Within DFT (LDA), Mn6InGaC2 (Fm-3m) (1 + 1 superlattice) is found to have a ΔHf of -0.05 eV atom⁻¹.
Within rSCAN, an atomically thin sheet of PtO2 (two layers, turned 180°, O over a deeper O) is found to have an ionization energy of 7.45 eV.
Within PET-MAD-S 1.6 (machine-learned potential), TaVNbCN2 (Amm2) (1 + 1 superlattice) is found to have a B0 of 259 GPa.
ZnInPS (R3m) was studied in DFT-PBEsol, where its volume per atom equals 22.6 Å³/atom.
Within DFT-PBE, Rb2Au6P2IBr (P3m1) (1 + 1 superlattice) is found to have a volume per atom of 34.0 Å³/atom.
Within MACE-MPA-0+D3(BJ) (machine-learned potential), BiScO3 (R3m) is found to have a volume per atom of 14.8 Å³/atom. In experiments on BiScO3 (C2), the volume is 13.73 Å³/atom (diffraction).
Within DFT-PBEsol, Li2FeO2 (P-3m1) is found to have a computed band gap Eg of 0.00 eV.
Within DFT-r2SCAN, InGaSb2 (C222) is found to have a computed band gap Eg of 0.00 eV. When Ga0.5In0.5Sb (alloy, F-43m) is measured, the band gap is 0.34 eV.